{"compound": "monoclinic In3Ga2Te5", "space_group": "C2/m, no. 12", "system": "point defect Fe_Ga, 1 in 6", "method": "MACE-MPA-0 (machine-learned potential)", "ΔE_sub [eV]": 1.06}
{"compound": "hexagonal NaCaLuH6", "space_group": "P-6, no. 174", "system": "point defect Va_H^× (10-fold site), 27-atom cell", "method": "HSE06", "average outward movement of the atoms coordinating the defect site [Å]": -0.011, "greatest distance moved by any host atom [Å]": 0.052}
{"compound": "cubic ScCoGa3", "space_group": "Pm-3m, no. 221", "system": "point defect Va_Ga^× (14-fold site), 30-atom cell, from the pure elements", "method": "PBEsol", "energy of formation [eV]": 0.90}
{"compound": "tetragonal BSiGeP", "space_group": "P-4, no. 81", "method": "r²SCAN", "effective mass of electrons [m0]": 0.31}
{"compound": "monoclinic TiMoSe2Te2", "space_group": "C2/m, no. 12", "method": "rev-vdW-DF2", "density of states N(E) averaged over approximately EF ± 0.4 eV [states/eV per atom]": 0.721}
{"compound": "triclinic La6IrNi", "space_group": "P-1, no. 2", "method": "HSE06", "calculated electronic band gap [eV]": 0.00}
{"compound": "SrScHfPt2", "space_group": "I-4m2", "method": "r²SCAN", "cell parameter a [Å]": 4.575, "unit-cell edge length c [Å]": 11.14, "theoretical density [g cm⁻³]": 9.987, "average nearest-neighbor distance [Å]": 2.861, "shortest nearest-neighbor distance [Å]": 2.700}
{"compound": "CuCNS", "space_group": "P63mc", "system": "In substituting for Cu, 1 in 18", "measured": "undoped CuCNS (P63mc): band gap = 3.6 eV", "method": "PBEsol", "calculated widest gap in the density of states around EF [eV]": 1.875, "calculated HOMO-LUMO gap [eV]": 1.875}
{"compound": "hexagonal Ti3Ni3GeSi2", "space_group": "P-62m, no. 189", "system": "(10-10) face, 5.3 Å film", "method": "HSEsol", "density of states N(E) averaged over approximately EF ± 0.2 eV [states/eV per atom]": 0.479}
{"compound": "γ-InSe", "space_group": "R3m", "system": "Ir substituting for Se (site 1 of 2), 25% Ir", "method": "r2SCAN+D3(BJ)", "cell parameter a [Å]": 4.009, "unit-cell edge length c [Å]": 23.04, "mean dopant–neighbour distance over the 3 closest atoms [Å]": 2.467, "atomic volume change ΔΩ/Ω0 [%]": -9.576}
{"compound": "rhombohedral Y6ScGaN8", "space_group": "R-3m, no. 166", "system": "point defect Si_N (site 2 of 4), 1 in 24", "method": "PET-OMat-S (machine-learned potential)", "ΔE_sub [eV]": 5.81}
{"compound": "Hf6PtSe2", "space_group": "P31m", "system": "S substituting for Se, 1 in 12", "method": "GAM", "density of states N(E) averaged over approximately EF ± 0.4 eV [states/eV per atom]": 0.612}